Simulation summary

MgZn2Cd2O5 (Cm) / PBE+D3 (remark: doubtful: it includes the strain energy of another functional's geometry) / heat of formation -1.5 eV/atom
GST124 (GeSb2Te4) (R3m), 2D slab, number of layers: 1 / LDA (remark: doubtful: it includes the strain energy of another functional's geometry) / heat of formation -0.1 eV/atom
Bi2InSbTe6 (Cm), sheet, 1 layer / LDA (remark: doubtful: it includes the strain energy of another functional's geometry) / heat of formation -0.1 eV/atom
Ti4PdPt3Si4 (P-43m) / rVV10 (remark: doubtful: it includes the strain energy of another functional's geometry) / heat of formation -0.8 eV/atom
GaBSb2 (R3m) / r2SCAN / heat of formation 0.2 eV/atom
K4Na2Al2AsP3 (Cm) / PBE / heat of formation -0.6 eV/atom
Li3Cd (Fm-3m) / PET-OMAD-S (machine-learned potential) / heat of formation -0.2 eV/atom
AlH3 (R-3c) / r²SCAN+D3(BJ) (remark: doubtful: it includes the strain energy of another functional's geometry) / heat of formation -0.1 eV/atom [lab value: formation enthalpy -11 kJ/mol (298 K, polymeric solid)]
Ba2TiHfO6 (Fm-3m) / PBEsol / heat of formation -3.4 eV/atom
In5P3As2 (R3m) / PBEsol+D3(BJ) (remark: doubtful: it includes the strain energy of another functional's geometry) / heat of formation -0.1 eV/atom
Sn3SeTe2 (P-3m1) / MACE-MPA-0 (machine-learned potential) / heat of formation -0.3 eV/atom
M'-yttrium tantalate (P2/c) / r2SCAN / heat of formation -3.6 eV/atom [lab value: formation enthalpy -2067 kJ/mol (M' monoclinic, powder, 298 K, oxide melt solution calorimetry with literature oxide enthalpies)]